PbZn3Se2Te2 in Amm2, No. 38, at the lattice parameters of PbCd3Se2Te2 / DFT-PBEsol / lowest zone-center optical phonon frequency (negative if imaginary) -44.11 cm^-1
Cu2CoIrS4 in Pm, No. 6 / DFT (r2SCAN) (remark: doubtful) / interaxial angle β in the conventional cell 107.0 degrees
Mg3ZrTi2Pd6 in Immm, No. 71 / HISS / computed E_gap 0.00 eV
Ti3VC2Si2 in P3m1, No. 156, at the lattice parameters of Ti3VC2Ge2 / DFT-PBEsol (remark: doubtful) / total EPC strength λ 0.611
Ru2PtNi in Cmmm, No. 65, biaxially strained by +1.6% in the (100) plane / MACE-MPA-0 (machine-learned potential) / atomic volume 14.0 Å3/atom
LaAuAl5 in P4/mmm, No. 123 / DFT (LDA) / density of electronic states g(E) within roughly 0.2 eV on either side of the Fermi level 0.323 states/eV per atom
Co2NbSi2 in I4/mmm / DFT (LDA) / density of electronic states g(E) within roughly 0.2 eV on either side of the Fermi level 0.493 states/eV per atom
barium nickelate in Pm-3m, No. 221 / rev-vdW-DF2+SOC / density of electronic states g(E) within roughly 0.4 eV on either side of the Fermi level 1.104 states/eV per atom / largest local magnetic moment (spin contribution) 0.427 Bohr magnetons / largest absolute orbital contribution to an atom's magnetic moment 0.052 Bohr magnetons
copper sulfate in I-4, No. 82 / DFT (r2SCAN) (remark: doubtful: the cells may be in different spin or electronic states, so their differences needn't come from the stated change) / computed E_gap 1.33 eV
hexagonal zinc telluride in P6_3mc, No. 186, +4.5% uniaxial strain parallel to [0001] / bond-order (force field) / atomic volume 28.0 Å3/atom; vs observed: unstrained ZnTe (P63mc): volume 27.59 Å³/atom (diffraction)
PtPdTe4 in P-3m1 / rSCAN / ΔE_f -0.37 eV atom⁻¹
Pd2AgZn in P4/mmm / DFT-PBEsol / density of electronic states g(E) within roughly 0.2 eV on either side of the Fermi level 0.246 states/eV per atom / mean Fermi speed 9.310 10⁵ m/s / modulus of rigidity (Hill average) 50.70 GPa / VRH-averaged elastic modulus E 137.5 GPa / single-crystal elastic constant C11 213.5 GPa / single-crystal elastic constant C12 114.7 GPa
FrAlTe2 in P63/mmc / mBEEF / hole effective mass (harmonic mean over directions) 0.537 mₑ
TaMoW2 in Fm-3m, No. 225 / rMS-RPBEl / computed E_gap 0.00 eV
RuRh3 in I4/mmm, No. 139 / DFT (LDA) (remark: without LO-TO splitting) / highest-frequency Γ mode without LO–TO splitting 229 cm^-1
MgLa2Y in I-4m2, No. 119 / DFT (r2SCAN) / ΔE_f 0.01 eV atom⁻¹